Calculated properties

With BEEF-vdW, we obtain for N (nitrogen) (P6_3/mmc) (+4.5% uniaxial strain along [11-20], other dimensions held) (remark: without LO-TO splitting) a highest phonon wavenumber at q = 0 (without LO–TO splitting) of 2428 cm-1. Measurements on unstrained N2 (Pa-3) find a highest zone-centre phonon of 2328 cm⁻¹ (Raman).
With r²SCAN, we obtain for Fr2NaGaCl5F (I4mm) (+5.4% shear strain between [110] and [001]) a frequency of the lowest Γ-point optical mode (negative values denote imaginary frequencies) of 25.55 cm-1, an orientationally averaged electronic relative permittivity εr,∞ of 2.828 and a long-wavelength index of refraction (isotropic average) of 1.682.
With DSH, we obtain for Cd3PBrI2 (Pm) a theoretical direct band gap of 2.859 eV.
With r²SCAN, we obtain for W3Ge4Si2 (C222) a density of 11.45 g/cm³, an average nearest-neighbor distance of 2.594 Å, a unit-cell edge length a of 4.719 Å, a lattice parameter b of 8.215 Å, a c lattice constant of 6.723 Å and a ⟨dNN⟩ (W site, 10-fold coordination) of 2.690 Å.